Pt3TeS2Se3 (No. 8) | r2SCAN+D3(BJ) | volume per atom 21.0 A^3/atom
In2Ge2O7 (Fd-3m) | TM | volume per atom 10.7 A^3/atom [experiment: In2Ge2O7 (C2/m): volume = 12.73 Å³/atom (300 K, diffraction)]
K2GaCoO4 (Pm) | PBEsol | volume per atom 17.4 A^3/atom
Zr2VB4 (No. 71) | r2SCAN+rVV10 | volume per atom 11.0 A^3/atom
Mg2Cd4TeSSe4 (No. 12) | PBEsol | volume per atom 22.1 A^3/atom
2H delafossite cuprous aluminate | r2SCAN | volume per atom 9.9 A^3/atom [experiment: volume = 9.99 Å³/atom (diffraction)]
Al4P2AsSb (Pmm2) | SCAN | volume per atom 23.0 A^3/atom
ScAuO2 (No. 166) | AM05 | volume per atom 13.7 A^3/atom
CuAu-ordered AIS | MACE-MPA-0+D3(BJ) (machine-learned potential) | volume per atom 24.3 A^3/atom [experiment: AgInS2 (R-3m): volume = 19.76 Å³/atom (diffraction)]
tellurium dioxide (No. 43), +1% uniaxial strain along [010] | r2SCAN | volume per atom 15.9 A^3/atom [experiment: unstrained TeO2 (P41212): volume = 14.70 Å³/atom (diffraction)]
palladium ditelluride (No. 164), -2.25% uniaxial strain along [0001] | PBEsol | volume per atom 23.7 A^3/atom [experiment: unstrained PdTe2 (P-3m1): volume = 23.90 Å³/atom (113 K, diffraction)]
W2TiMoSe8 (P3m1) | rVV10 | volume per atom 21.7 A^3/atom
Ba2Ga3Si (P6/mmm) | PET-OMat-S (machine-learned potential) | volume per atom 28.4 A^3/atom
Mg2Ge2AsP3 (No. 5) | LDA | volume per atom 22.5 A^3/atom
WZrSi2 (No. 11) | HSE12s | volume per atom 15.6 A^3/atom
TiAuZn (P4mm) | SOGGA | volume per atom 15.4 A^3/atom
bismuth sulfide bromide (No. 11) | rVV10 | volume per atom 30.7 A^3/atom [experiment: BiSBr (Pnma): volume = 26.00 Å³/atom (diffraction)]
Mg2Pt6B (Fm-3m) | r2SCAN | volume per atom 14.7 A^3/atom
Pd6CuAu2Zn3 (Cmmm) | HSE12+SOC | volume per atom 14.8 A^3/atom
In2SnS (I-42d), +2.25% uniaxial strain along [110] | r2SCAN | volume per atom 31.3 A^3/atom
W3Ti (Fm-3m) | r2SCAN | volume per atom 15.8 A^3/atom
InAlO3 (No. 160) | SevenNet-0+D3(BJ) (machine-learned potential) | volume per atom 11.1 A^3/atom
ordered PtI0.75Br1.25 (No. 1) | PET-OMat-S (machine-learned potential) | volume per atom 36.1 A^3/atom
YAl2GaN4 (No. 25) | HSE06 | volume per atom 12.3 A^3/atom
SrTe3 (P4/mbm) | r2SCAN (remark: doubtful: the cell's symmetry or starting geometry may have kept it from a lower structure) | volume per atom 33.1 A^3/atom
CdHg2ZnTe4 (No. 82) | r2SCAN+D3(BJ)-ATM | volume per atom 33.0 A^3/atom
HfTe (I41md) | MS-B86bl | volume per atom 23.0 A^3/atom
copper aluminum telluride (No. 6), at 1 GPa | HSE06+D3 (remark: doubtful) | volume per atom 25.2 A^3/atom
Au2As (No. 71) | LDA | volume per atom 19.0 A^3/atom
barium hexafluorostannate (No. 166) | PBEsol | volume per atom 15.0 A^3/atom
CaPdAs (No. 187) | PBEsol | volume per atom 20.6 A^3/atom
YZnPtGe2 (No. 22) | PBEsol | volume per atom 17.6 A^3/atom